Computed values

Compound, Symmetry, measured, Method, Volume [Å³/atom]
ScMo2B6, R-3m, -, r²SCAN, 9
Ba2GeP2, P21/c, -, r²SCAN+rVV10, 29
Ta2CuSe4, Pm, -, GGA-PBE, 21
delta-AlO3H3, -, AlO3H3 (P21/c): volume 7.54 Å³/atom (diffraction), r²SCAN, 7
CdCaO2, P4/mmm, -, r²SCAN, 13
ScSnH, P-6m2, -, r²SCAN, 16
InHf2B2, P-6m2, -, r²SCAN, 15
SrAg2SiSe4, I222, -, r²SCAN+rVV10, 25
ZrGeTe4, Cmc21, "volume 29.04 Å³/atom (150 K, diffraction)", rev-vdW-DF2, 30
PtI2, Pnma, -, r²SCAN+D4, 36
SbS2, C2/m, -, r²SCAN+rVV10, 25
NaAuSe, Pmma, -, r²SCAN, 26
LaSr2N2, P-3m1, -, r²SCAN+rVV10, 25
AuSrO2, P4/mmm, -, r²SCAN+rVV10, 15
AlOI, Pmmn, -, r²SCAN+D4, 19
Zn2CuPd, Fm-3m, -, GGA-PBEsol, 13